Computed values

Calculations on Hf2Ni9Cu [P4/mmm] with r²SCAN yield a saturation magnetization of 0.15 T and a spin polarization of the density of states at the Fermi level of -52 %. With r²SCAN, we obtain for Ce2Rh3Ge5 [Ibam] a saturation magnetization of 0.015 T and a spin polarization of the density of states at the Fermi level of 6 %. Calculations on Gd4MgIr [F-43m] with r²SCAN yield a saturation magnetization of 0.003 T and a spin polarization of the density of states at the Fermi level of 10 %. Calculations on CuMg30ZnO32 [Pmmm] with r²SCAN+U yield a saturation magnetization of 0.020 T. With r²SCAN+U, we obtain for RbSrCeCl6 [P-31c] a saturation magnetization of 0.035 T. Calculations on Y2MnNi9 [P4/mmm] with r²SCAN yield a saturation magnetization of 0.50 T and a spin polarization of the density of states at the Fermi level of -60 %. With r²SCAN, we obtain for FeNi2 [Cmcm] a saturation magnetization of 1.51 T and a spin polarization of the density of states at the Fermi level of -72 %. In the lab, FeNi2 (alloy, Fm-3m) shows a saturation moment per atom of 1.444 μB (2 K, SQUID). Calculations on Na3CeCr2Se6 [C2/m] with r²SCAN yield a saturation magnetization of 0.29 T and a spin polarization of the density of states at the Fermi level of 100 %. With r²SCAN, we obtain for LaCo2Zn [Pmma] a saturation magnetization of 0.49 T and a spin polarization of the density of states at the Fermi level of 7 %. Calculations on TlHgRuCl6 [C2] with r²SCAN+rVV10 yield a saturation magnetization of 0.049 T. Calculations on Mn3ReO6 [P1] with r²SCAN+U yield a saturation magnetization of 0.11 T and a spin polarization of the density of states at the Fermi level of 100 %. Calculations on Mn3NiRh4 [Pmmm] with r²SCAN yield a saturation magnetization of 0.47 T and a spin polarization of the density of states at the Fermi level of 8 %.